Simulation summary

formula; symmetry; case; method; remark; result; experiment
cubic HfO2; Fm-3m; -; SCAN; -; ΔHf -3.84 eV/atom; HfO2 (phase not stated): formation enthalpy -271.5 kcal/mol (298 K)
Ti2PtNiSi4; Pm; +1.6% biaxial strain in the (001) plane; MACE-MPA-0 (machine-learned potential); -; cell volume per atom 15.0 Å³ per atom; -
tin(II) oxide; No. 31; -; SevenNet-0 (machine-learned potential); doubtful: it includes the strain energy of another functional's geometry; E − E(Cmc21) -35.24 meV atom⁻¹; -
nickel monoaluminide; No. 187; -; GGA-PBE; -; cell volume per atom 12.6 Å³ per atom; NiAl (Pm-3m): volume 11.96 Å³/atom (diffraction)
RbCl; Fm-3m; on the lattice of CsCl; GGA-PBE; without LO-TO splitting; top zone-centre optical mode 58 cm⁻¹; unstrained RbCl (NaCl type, Fm-3m): zone-centre TO phonon 120.5 cm⁻¹ (infrared absorption)
BaSrO4; I422; -; HSE06 hybrid DFT; -; calculated smallest direct gap 4.240 eV; -
ScGaAl2N4; P3m1; -; HSE03; -; calculated VBM–CBM gap 3.99 eV; -
PbSnO2S; P4/mmm; on the lattice of BaSnO2S; GGA-PBEsol; doubtful; DOS within ~0.2 eV of EF 0.100 states/eV per atom; -
T2-phase sodium metaniobate; -; -; r2SCAN meta-GGA; -; calculated VBM–CBM gap 2.08 eV; NaNbO3 (Pbcm): band gap 3.78 eV (295 K, spectroscopic ellipsometry)
GaAl₂As₃; No. 9; -; HSE06@PBE; -; calculated smallest direct gap 2.264 eV; -
indium monochloride; -; freestanding sheet; RPBE; -; valence band maximum below the vacuum level 5.06 eV; -
TiPdZn₂; No. 225; +0.8% [110] uniaxial strain; PET-MAD-S 1.6 (machine-learned potential); -; "strain energy 0.204 meV atom⁻¹; uniaxial stress σ (positive in tension) 0.606 GPa"; -
alpha-PbO; P4/nmm; -; vdW-DF-cx; -; effective mass of electrons 0.33 mₑ; -
Sc2GaN3; C2/m; -; GGA-PBE; -; "a 16.18 Å; lattice constant b 3.142 Å; length of lattice vector c 5.457 Å; density ρ 5.076 g/cm3; average nearest-neighbour interatomic distance 2.189 Å; ∠(a, c) of the conventional cell 108.0 °"; -
ordered Sc₀.₅Ga₀.₅N; No. 166; lattice fixed to that of InGaN₂; GGA-PBE; -; calculated VBM–CBM gap 1.42 eV; -
zinc tin nitride; No. 46; lattice fixed to that of ZnGeN₂; DFT-LDA; doubtful; DOS within ~0.2 eV of EF 0.116 states/eV per atom; -
FeCo4Ni; P3m1; +1% biaxial strain in the (0001) plane; SevenNet-0 (machine-learned potential); -; "strain energy 1.720 meV atom⁻¹; mean in-plane normal stress in the tension-positive convention 2.556 GPa"; -
vacancy-ordered double perovskite Cs2WCl6; Fm-3m; -; GGA-PBE; -; "a 10.55 Å; density ρ 3.751 g/cm3; average nearest-neighbour interatomic distance 2.690 Å"; a = 10.27 Å (K2PtCl6 type, X-ray powder diffraction)
YSc₄N₅; No. 166; -; PET-MAD-S 1.6 (machine-learned potential); -; ΔHf -2.15 eV/atom; -
AgSb₂GaSe₅; No. 156; -; optB88-vdW; -; ΔHf -0.26 eV/atom; -
CaYb; No. 59; -0.75% [100] uniaxial strain; PET-OMat-S (machine-learned potential); doubtful: it relaxed to a cell whose proportions differ from the given one's by over 8%; "strain energy 0.145 meV atom⁻¹; uniaxial stress σ (positive in tension) -0.199 GPa"; -
ZnGaPS; No. 160; -; HSE06@PBE; -; calculated VBM–CBM gap 2.78 eV; -
Si5Ge7; Cm; at 2 GPa; HSE06@PBE; -; calculated smallest direct gap 0.783 eV; -
nickel(IV) oxide; No. 87; -; vdW-DF2; -; cell volume per atom 11.6 Å³ per atom; -